DFT results

Calculations on LuBa₂PO₆ in Fm3̄m with DFT-HSE06 yield a computed E_gap of 6.3 eV. Calculations on Ga₂Mn₂YC in P4/mmm with DFT-HSE06 yield a shear sound speed (polycrystalline) of 3.369 km s⁻¹ and a θ_D from elastic constants of 445.6 K. Calculations on ZnCdSeTe in R3m (biaxially strained by +1.6% in the (101̄0) plane) with Stillinger-Weber (force field) yield an E_strain of 4.373 meV per atom and a mean in-plane normal stress in the tension-positive convention of 1.555 GPa. Calculations on PdCaBaO₄ in P2/m with DFT-r2SCAN yield an E_form of -2.0 eV atom⁻¹. With DFT-r2SCAN, we obtain for Pt₈Zr in I4/mmm a theoretical density of 19.39 g/cm^3, a ⟨d_NN⟩ of 2.795 Å, a cell parameter a of 8.442 Å, a lattice parameter c of 3.970 Å and an average Zr-site bond length (12 nearest neighbors) of 2.799 Å. In the lab, Pt8Zr (I4/mmm) shows a = 8.413, c = 3.955 Å (polycrystal, X-ray diffraction at room temperature). With CAM-B3LYP, we obtain for MgAg2ZrSe4 in I-42m a computed minimum direct band gap of 5.336 eV. With TM, we obtain for RuCoNbSi₂ in I4̄m2 (in the NbCoNiSi₂ lattice) an electronic DOS in a window of about ±0.2 eV centered on the Fermi energy of 0.668 states/eV per atom. With PET-OMat-S (machine-learned potential), we obtain for Ba3BSbO3 in P63/mmc an elastic tensor component C44 of 21.01 GPa, a ν (Hill average) of 0.250, a longitudinal wave velocity of the polycrystalline aggregate of 3.820 km s⁻¹, a shear sound speed (polycrystalline) of 2.205 km s⁻¹ and a θ_D from elastic constants of 247.4 K. Calculations on In₃CuAs₂S₂ in P4̄m2 with DFT-PBEsol yield a cell volume per atom of 24 Å³/atom. With r²SCAN+rVV10+SOC, we obtain for Pb₂Na₂S₃ in C2/m (ε_[001] = +0.75%, uniaxial) a computed minimum direct band gap of 1.242 eV. Calculations on SnInAg₂ in Amm2 with DFT-r2SCAN (remark: without LO-TO splitting) yield a highest Γ-point phonon frequency of 146 cm^-1. With r²SCAN+D3(BJ), we obtain for SbSI (antimony sulfide iodide) in P3m1 a cell volume per atom of 31 Å³/atom. In the lab, SbSI (Pnma) shows a volume of 29.49 Å³/atom (diffraction). With DFT-HSE06, we obtain for PbNi₂Pt in I4̄m2 (remark: without LO-TO splitting) a highest Γ-point phonon frequency of 190 cm^-1. With BEEF-vdW, we obtain for Cd₃Ir₂ in P3̄m1 (remark: without LO-TO splitting) a highest Γ-point phonon frequency of 199 cm^-1. With DFT (LDA), we obtain for Heusler GaRu₂Nb an electronic DOS in a window of about ±0.2 eV centered on the Fermi energy of 0.076 states/eV per atom. Calculations on W₁₀NbTa in P1̄ with r²SCAN+D3(BJ)+SOC (remark: doubtful: it includes the strain energy of another functional's geometry) yield a mixing energy relative to TaW₅ and NbW₅ in the C2/m structure of 0.096 meV per atom. With DFT-r2SCAN, we obtain for Nb4Au3 in P6/mmm a lowest zone-centre optic mode frequency (negative when imaginary) of 22.00 cm^-1. Calculations on ZnCu₃O₄ in P4̄3m with DFT-HSE06 yield a computed E_gap of 0.0 eV. With DFT-PBEsol, we obtain for FeMn₅ in P6̄2m a lowest zone-centre optic mode frequency (negative when imaginary) of 132.5 cm^-1. With DFT-HSE06, we obtain for WNbO₅ in Amm2 (in the RuWO₅ lattice) a computed E_gap of 0.0 eV. Calculations on CdMnTe2 in Pmm2 with DFT-r2SCAN (remark: not the ground state) yield a computed E_gap of 1.1 eV. When CdMnTe2 (alloy, F-43m) is measured, the band gap is 2.2 eV (293 K, optical absorption edge). Calculations on GaInTe₂S in Cm with HSE06+D3(BJ) yield a compression modulus of 37 GPa. With DFT (LDA), we obtain for La₂AsTe in R3̄m (biaxially strained by +1% in the (112̄0) plane) a cell volume per atom of 31 Å³/atom. Calculations on Li₄W₅Ta in Cmmm with DFT-r2SCAN yield an electronic DOS in a window of about ±0.4 eV centered on the Fermi energy of 0.865 states/eV per atom and a highest zone-center phonon frequency of the computed cell of 424.8 cm^-1. Calculations on GaInSSe in Pmn2₁ with DFT-PBEsol yield a m_e* of 0.23 m_0. With PET-OMat-S (machine-learned potential), we obtain for AlZr₅ in Cmmm a compression modulus of 86 GPa. With PBEsol+SOC, we obtain for PtIrNiMn in Pmmm an electronic DOS in a window of about ±0.2 eV centered on the Fermi energy of 1.113 states/eV per atom, a max. atomic spin moment m_s of 3.102 μB and a magnitude of the largest atomic orbital magnetic moment of 0.125 μB. Calculations on Ti₂CdZnMg₂O₈ in Imm2 with r²SCAN+D3(BJ)-ATM yield a cell volume per atom of 11 Å³/atom. With DFT-PBEsol, we obtain for Nb₅TaZr₂S₁₂ in P1 a cell volume per atom of 20 Å³/atom. Calculations on Sr2ScSbO6 in I4/m with DD-r²SCANH yield a computed E_gap of 6.9 eV. Calculations on VTlK₂Se₄ in I4̄2m (ε_[001] = -1%, uniaxial) with PET-OMat-S+D3(BJ) (machine-learned potential) yield an E_strain of 0.521 meV per atom and a uniaxial stress σ (positive in tension) of -0.555 GPa. Calculations on Sc4In3N7 in R3m with BEEF-vdW yield a m_e* of 0.54 m_0.